Computed values

r2SCAN meta-GGA run on HfCoPt2 (P4/mmm) finished: computed bandgap energy = 0.00 eV
HSE06 hybrid DFT run on NiRaBr6 (R-3m, no. 166) (remark: doubtful) finished: computed bandgap energy = 0.70 eV
GGA-PBEsol run on AlScN2 (Cm, no. 8), lattice fixed to that of GaAlN2 finished: computed bandgap energy = 3.38 eV
rev-vdW-DF2 run on CoRhFeSi (F-43m, no. 216), [001] axis strained uniaxially by -1% finished: computed bandgap energy = 0.00 eV
DD-RSH-CAM run on Ruddlesden-Popper dibarium stannate (I4/mmm, no. 139) finished: computed bandgap energy = 5.73 eV
GGA-PBEsol run on Nb2Pd3O8 (P-1, no. 2) finished: computed bandgap energy = 0.53 eV
r2SCAN meta-GGA run on MgMoPt6 (P4/mmm) finished: computed bandgap energy = 0.00 eV
DFT-LDA run on Zn2HgCd3Te5Se (Cm, no. 8) finished: computed bandgap energy = 0.38 eV
WC run on Zn2CdMgSeS3 (Cm, no. 8) finished: computed bandgap energy = 1.64 eV
HSE06 hybrid DFT run on ZrHfBa2O6 (Fm-3m, no. 225), -2% equibiaxial strain in (001) finished: computed bandgap energy = 4.90 eV
GGA-PBEsol run on cuprous nitrate (CuNO3) (R-3c, no. 167) finished: computed bandgap energy = 0.36 eV
HSE06 hybrid DFT run on GaCu2Pt (P4/mmm, no. 123) finished: computed bandgap energy = 0.00 eV
vdW-DF3-opt2 run on PtS2Cl2 (C2/m), +2.4% uniaxial strain along [010], other dimensions held finished: computed bandgap energy = 0.59 eV
HSE06 hybrid DFT run on HgLaNaBr6 (P312, no. 149), under 1 GPa finished: computed bandgap energy = 3.18 eV
GGA-PBEsol run on RbCsGe2F6 (Pm, no. 6) finished: computed bandgap energy = 3.60 eV
TM run on HfLi2Br2I4 (C2/m, no. 12) finished: computed bandgap energy = 2.14 eV
HSE06 hybrid DFT run on PtPdBa2Ge6 (Amm2, no. 38) finished: computed bandgap energy = 0.00 eV
GGA-PBEsol run on MoV2O8 (Cmm2, no. 35) (remark: doubtful: two programs disagree under PBEsol) finished: computed bandgap energy = 0.83 eV
HSE06 hybrid DFT run on HgBe3S2Se2 (Cmm2) finished: computed bandgap energy = 2.72 eV
HSE06+D3(BJ) run on Cu2VTeS3 (Cm) finished: computed bandgap energy = 0.00 eV
r2SCAN meta-GGA run on vanadium(IV) selenide (VSe2) (R3m, no. 160), under 3 GPa finished: computed bandgap energy = 0.00 eV
optB88-vdW run on C49 hafnium digermanide, -4.5% equibiaxial strain in (010), other strain components zero finished: computed bandgap energy = 0.00 eV [experiment: unstrained HfGe2 (Cmcm): band gap 0 eV (a metal, no gap)]
HSE06 hybrid DFT run on TaTlK2Se4 (I-42m, no. 121), -3.6% equibiaxial strain in (001) finished: computed bandgap energy = 2.82 eV
HISS run on Ti2Hf2O (P-3m1, no. 164), lattice fixed to that of Hf2Zr2O finished: computed bandgap energy = 0.00 eV
GW (G₀W₀@LDA) run on 1T-hafnium(IV) sulfide finished: computed bandgap energy = 2.04 eV [experiment: band gap 1.96 eV (n-type)]
HSE06 hybrid DFT run on AlNb2Ti (P4_2/mmc, no. 131) finished: computed bandgap energy = 0.00 eV
HSE06 hybrid DFT run on chalcopyrite zinc tin diphosphide, +1% equibiaxial strain in (001) finished: computed bandgap energy = 1.66 eV [experiment: unstrained ZnSnP2 (chalcopyrite, I-42d): band gap 1.45 eV]
optB88-vdW run on Rh2TiTa3 (P4mm, no. 99) finished: computed bandgap energy = 0.00 eV
GGA-PBEsol run on HgTe (F-43m), +0.5% biaxial strain in the (110) plane finished: computed bandgap energy = 0.00 eV [experiment: unstrained HgTe (zincblende, F-43m): band gap 0.0 eV (298 K, zero-gap, direct)]
r2SCAN meta-GGA run on AgPbSeI (R3m), on the lattice of NaPbSeI finished: computed bandgap energy = 1.66 eV
HISS run on HgCd4Te5 (I-4m2, no. 119) finished: computed bandgap energy = 1.44 eV [experiment: HgCd4Te5 (alloy, F-43m): band gap 1.05 eV (300 K, optical transmission)]
HSE06 hybrid DFT run on CdZnHgSe3 (Cc, no. 9) finished: computed bandgap energy = 1.10 eV